Simulation summary

## Pt-Co-Al compound PtCo3Al4 [No. 229]
PBEsol results
cell volume per atom: 12.2 A^3/atom

## Cs2TaBr6 [P-3m1]
PBEsol results
cell volume per atom: 33.4 A^3/atom

## NaSiGe5 [No. 36]
PBEsol results
cell volume per atom: 21.3 A^3/atom

## HoNiBi [F-43m]
CHGNet 0.3.0 (machine-learned potential) results
cell volume per atom: 22.6 A^3/atom

## Al2InGaP3Sb [No. 38]
HSE06 results
cell volume per atom: 23.7 A^3/atom

## Ga2Al6P6BiSb [Cm]
GFN1-xTB (tight binding) results
cell volume per atom: 23.7 A^3/atom

## Zn-Ga-Al-In compound Zn4Ga6AlIn5 [No. 12]
PBEsol results
cell volume per atom: 19.2 A^3/atom

## Fe2Pd3Ni7 [Cmmm]
r2SCAN results
cell volume per atom: 12.0 A^3/atom

## niobium tin sulfide (NbSn2S6) [No. 12]
HSE06+D3(BJ) results
cell volume per atom: 20.9 A^3/atom

## calcium ruthenium iridium oxide (Ca2RuIrO6) [No. 12]
MACE-MPA-0 (machine-learned potential) results
cell volume per atom: 11.6 A^3/atom

## Sr-Au-Sn compound SrAuSn2 [No. 63]
PET-MAD-S 1.6 (machine-learned potential) results
cell volume per atom: 27.8 A^3/atom

## Zn5In2Te6Se2 [Cm]
PET-OMAD-S+D3(BJ) (machine-learned potential) results
cell volume per atom: 27.5 A^3/atom

## Ti3MoCo2Si2Ge [No. 6]
SevenNet-0 (machine-learned potential) results
cell volume per atom: 14.0 A^3/atom

## zirconium oxide (ZrO2) [No. 12]
PBEsol results
cell volume per atom: 14.7 A^3/atom
experiment: ZrO2 (P21/c): volume 11.88 Å³/atom (diffraction)

## Ba2CuSi3 [Fmmm]
SevenNet-0 (machine-learned potential) results
cell volume per atom: 25.4 A^3/atom

## Sc4PSeS2 [No. 74]
r2SCAN results
cell volume per atom: 18.8 A^3/atom